DFT results

- rhombohedral Cu3Zn2 [R-3m]: r²SCAN electron occupation of the 3d subshell per copper atom 9.8, DOS-weighted average of E − EF over occupied Cu 3d states -3.17 eV, electron occupation of the 3d subshell per zinc atom 10, DOS-weighted average of E − EF over occupied Zn 3d states -7.98 eV
- Yb-211 (BaYb2CuO5): r²SCAN minimum Cu–O interatomic distance 1.96 Å, minimum Yb–O interatomic distance 2.24 Å, minimum Ba–O interatomic distance 2.60 Å
- orthorhombic CaMg7Al5 [Imm2]: r²SCAN width of the hyperbolic region 0.00 eV, average interband dielectric loss factor ε″ over the 800–2500 nm band 76
- monoclinic gadolinium orthoniobate: HSE calculated direct gap Eg^dir 5.37 eV; vs lab value: band gap = 4.93 eV (monoclinic fergusonite, powder, UV-vis diffuse reflectance)
- tetragonal CaPtIn3 [I4mm]: r²SCAN calculated band gap 0.00 eV
- cubic Fe5Si3 [Im-3m]: r2SCAN with spin–orbit coupling spin magnetization μ₀M 0.56 T; vs lab value: Fe5Si3 (P63/mcm): saturation magnetisation = 0.75 T
- triclinic Tl3GeTe3 [P-1]: r2SCAN with spin–orbit coupling r²SCAN energy gap with spin-orbit interaction 0.70 eV
- orthorhombic Zr6NiZn5 [Immm]: r²SCAN net magnetic moment μ 0.16 μ_B/atom
- weberite Na2NiInF7: r2SCAN+U shifted to the HSE06 gap direct absorption edge (α = 1 μm⁻¹) 6.36 eV, calculated blueshift of the absorption onset from the bandgap 0.97 eV, direct absorption edge (α = 10 μm⁻¹) 7.33 eV, α at 589 nm (direct transitions only) 0.00 per μm, ideal PCE at 0.5 μm absorber thickness (direct transitions only) 0.0 %
- MnFe2AlC [C2/m]: r²SCAN electric field gradient Vzz at Al -0.93 ×10²¹ V/m², asymmetry parameter of the electric field gradient at Al 0.55, Al quadrupolar coupling constant CQ (absolute value) 3.29 MHz, highest nuclear quadrupole resonance frequency of aluminum 0.937 MHz, electric field gradient Vzz at C 0.27 ×10²¹ V/m², asymmetry parameter of the electric field gradient at C 0.76
- orthorhombic LaYPdCu [Amm2]: r²SCAN calculated band gap 0.00 eV
- hexagonal ScHf3Ti2 [P-62m]: r²SCAN Fermi-level DOS projected onto Sc 3d orbitals (per eV per Sc atom) 0.31, Fermi-level DOS projected onto Hf 5d orbitals (per eV per Hf atom) 0.60, Fermi-level DOS projected onto Ti 3d orbitals (per eV per Ti atom) 0.63
- V2NiPt6 [Fmmm]: r2SCAN with spin–orbit coupling anisotropy constant K 3.03 MJ/m³, magneto-crystalline anisotropy energy E_MCA 1.2 meV per magnetic atom, μ₀H_K 28 T, magnetic hardness parameter κ 7.22, theoretical maximum energy product 15 kJ/m³, spin magnetization μ₀M 0.27 T
- monoclinic In4Sn2Bi5 [C2/m]: r2SCAN+rVV10 Fermi-level DOS projected onto In 5s orbitals (per eV per In atom) 0.11, Fermi-level DOS projected onto In 5p orbitals (per eV per In atom) 0.22, Fermi-level DOS projected onto Sn 5s orbitals (per eV per Sn atom) 0.080, Fermi-level DOS projected onto Sn 5p orbitals (per eV per Sn atom) 0.28, Fermi-level DOS projected onto Bi 6s orbitals (per eV per Bi atom) 0.037, Fermi-level DOS projected onto Bi 6p orbitals (per eV per Bi atom) 0.42
- rhombohedral Ba8Bi10O27 [R-3]: r²SCAN mean Bader atomic volume of barium 24.4 Å3, mean Bader atomic volume of bismuth 15.5 Å3, mean Bader atomic volume of oxygen 14.8 Å3
- rhombohedral dipotassium magnesium dicarbonate [R-3m]: r²SCAN electronic band gap at the r2SCAN level without SOC 4.90 eV
- monoclinic Bi5O2S5 [C2/m]: r²SCAN DOS at the Fermi level (SOC included) 0.24 per eV per atom
- tetragonal ScCu4Zn8 [I4/mmm]: r²SCAN unscreened Drude plasma energy 4.87 eV, lowest principal unscreened plasma frequency 4.82 eV, lowest bulk plasmon energy 12.94 eV, plasmonic figure of merit −ε′/ε″ at 633 nm 1.1, solar absorptivity of the opaque material 29 %, luminous transmittance T_lum for a 10 nm thin film 34 %
- monoclinic PtCuZn4 [C2/m]: r²SCAN CIE 1976 lightness 83, redness (a*) 1, b* value 6, CIELAB chroma 6
- hexagonal Ti2Fe3Ir [P6_3/mmc]: r²SCAN DOS at the Fermi level (SOC included) 0.90 per eV per atom, SOC-corrected cohesive energy 5.27 eV atom⁻¹
- monoclinic CsSb2F7 [C2/c]: r²SCAN mh* (3° from c) 2.8 mₑ, mh* (∥ b) 8.8 mₑ, mh at 3° to the (100) plane normal 24 mₑ
- monoclinic Ta2RhPt6 [C2/m]: r²SCAN interband part of Im ε(ω) at a photon energy of 0.5 eV 69, interband part of Im ε(ω) at a photon energy of 0.75 eV 54, interband part of Im ε(ω) at a photon energy of 1 eV 44, interband part of Im ε(ω) at a photon energy of 1.25 eV 49, interband part of Im ε(ω) at a photon energy of 1.5 eV 44, interband part of Im ε(ω) at a photon energy of 2 eV 27
- tetragonal CrRu2Ir [P4/mmm]: r²SCAN density of states at the Fermi level 1.18 per eV per atom
- monoclinic Pt5Ge2 [C2/c]: r²SCAN volume 15.9 Å³ per atom